Compound; Symmetry; System; Method; Remark; Result; measured
tetragonal CCuLa2Ni; P4/mmm; -; PET-OMat-S (machine-learned potential); -; "elastic constant C44 25.21 GPa; ν_VRH 0.309; longitudinal wave velocity of the polycrystalline aggregate 4.521 km s⁻¹; polycrystalline transverse sound velocity 2.377 km s⁻¹; Debye temperature from elastic constants 288.8 K"; -
orthorhombic In3Pd3Pt3Sc2Zr; Imm2; -; GAM; -; density of states within about 0.4 eV of the Fermi energy 0.578 states/eV per atom; -
monoclinic Hf2N6Ti3Zr; C2/m; -1.6% uniaxial strain parallel to [100]; DFT-r2SCAN; -; "a-axis length 5.325 angstrom; b-axis length 9.404 angstrom; lattice parameter c 5.381 angstrom; ρ 8.837 g/cm3; average nearest-neighbor distance ⟨d_NN⟩ 2.163 angstrom; shortest bond length from Hf to its first coordination sphere 2.213 angstrom"; -
trigonal PtS3TeZr; P3m1; (0001) biaxial strain, ε_∥ = +1%, ε_⊥ = 0; HSEsol+SOC; -; theoretical band-gap energy 0.56 eV; -
orthorhombic Hf3N4W; Cmmm; -; DFT (LDA); -; density of states within about 0.2 eV of the Fermi energy 0.298 states/eV per atom; -
monoclinic Ni5V; C2/m; -; DFT-r2SCAN; -; cell volume per atom 10.7 A^3/atom; -
rhombohedral Ag4AuCa; R3m; -; PET-OMAD-S (machine-learned potential); -; "polycrystalline transverse sound velocity 1.793 km s⁻¹; Debye temperature from elastic constants 224.1 K"; -
tetragonal Au2HfTi; P4mm; at a pressure of 10 GPa; DFT-PBEsol; -; lowest zone-center optical phonon frequency (negative if imaginary) 113.2 cm^-1; -
monoclinic MgO16W4Zn3; P2; -; r2SCAN+D3(BJ)-ATM; -; electron effective mass 1.50 m_0; -
monoclinic Mo3Nb2; C2/m; -; DFT-r2SCAN; -; "a-axis length 13.17 angstrom; b-axis length 4.510 angstrom; lattice parameter c 2.799 angstrom; ρ 9.558 g/cm3; average nearest-neighbor distance ⟨d_NN⟩ 2.747 angstrom; lattice parameter β (conventional cell) 98.14 deg"; -
rhombohedral Hf2PtW3; R-3m; -; PET-OMat-S (machine-learned potential); -; "elastic constant C44 74.30 GPa; ν_VRH 0.336; longitudinal wave velocity of the polycrystalline aggregate 4.396 km s⁻¹; polycrystalline transverse sound velocity 2.187 km s⁻¹; Debye temperature from elastic constants 278.4 K"; -
tetragonal HgMgTe2; I-42d; -; DFT-PBEsol; -; electron effective mass 0.08 m_0; -
hexagonal AgCu3Ni2; P6/mmm; -; EAM (force field); -; bulk modulus B_0 134 GPa; -
tetragonal diplatinum silicide; -; +2.4% (100) biaxial strain; MS1; -; cell volume per atom 15.4 A^3/atom; unstrained Pt2Si (I4/mmm): volume 15.49 Å³/atom (diffraction)
Ta3Ru; Immm; -; DFT-PBEsol; without LO-TO splitting; highest phonon wavenumber at q = 0 (without LO–TO splitting) 214 cm^-1; -
tetragonal GeHfO8SiZr; I-4m2; -; DFT (LDA); doubtful: it includes the strain energy of another functional's geometry; excess enthalpy over a mechanical mixture of I-4m2 HfZrGe2O8 and I-4m2 HfZrSi2O8 8.687 meV per atom; -
Sc3SiC; Pm-3m; -; DFT (LDA); -; cell volume per atom 16.3 A^3/atom; -
rhombohedral As2Cs2HgNa2; R-3m; -; mBEEF; -; theoretical band-gap energy 1.18 eV; -
monoclinic B3InN4; Cm; -; DFT-HSE06; -; theoretical smallest direct gap 1.878 eV; -
orthorhombic AlBiInSb; Pmm2; -; PET-OMAD-S+D3(BJ) (machine-learned potential); -; cell volume per atom 32.0 A^3/atom; -
trigonal HfLi2P2; P-3m1; -; DFT-HSE06; -; "G_VRH 57.09 GPa; Hill-averaged Young's modulus 135.5 GPa; elastic constant C11 161.5 GPa; elastic constant C12 38.87 GPa; elastic constant C13 33.49 GPa; elastic constant C33 121.5 GPa"; -
Y2NiZnSi2; Pmm2; -; DFT-HSE06; -; density of states within about 0.2 eV of the Fermi energy 0.402 states/eV per atom; -
orthorhombic CoNi2; Fmmm; -; DFT-r2SCAN; -; magnetization M 1.09 μ_B/atom; -
monoclinic cadmium metastannate (CdSnO3); P21/m; -1.5% uniaxial strain parallel to [010]; r2SCAN+D3(BJ); -; low-frequency dielectric constant 9.2; -
monoclinic BrS2Sb2ScSe2; C2/m; -1% uniaxial strain parallel to [010]; HSE06+D3(BJ); without LO-TO splitting; highest phonon wavenumber at q = 0 (without LO–TO splitting) 313 cm^-1; -
CsLiGeF6; P312; -; DFT-PBEsol; without LO-TO splitting; highest phonon wavenumber at q = 0 (without LO–TO splitting) 583 cm^-1; -
trigonal AlAsIn3Sb3; P3m1; -; mBEEF; -; density of states within about 0.2 eV of the Fermi energy 0.026 states/eV per atom; -
orthorhombic As2CoRh; Pmn21; -; r2SCAN+rVV10; -; cell volume per atom 14.3 A^3/atom; -
tetragonal Ga2MgTi; P4/mmm; -; MACE-MPA-0 (machine-learned potential); -; "G_VRH 57.45 GPa; Hill-averaged Young's modulus 141.3 GPa; elastic constant C11 147.7 GPa; elastic constant C12 41.01 GPa; elastic constant C13 65.27 GPa; elastic constant C33 147.6 GPa"; -
orthorhombic AgCuLa4Mg6; Fmm2; -; SevenNet-l3i5 (machine-learned potential); doubtful: it relaxed to a cell whose proportions differ from the given one's by over 8%; cell volume per atom 27.3 A^3/atom; -
In4PAsSb2; R3m; -; GAM; -; cell volume per atom 33.4 A^3/atom; -
BaLaIr2Ge6; Amm2; on the lattice of BaSrIr2Ge6; optPBE-vdW; -; theoretical band-gap energy 0.00 eV; -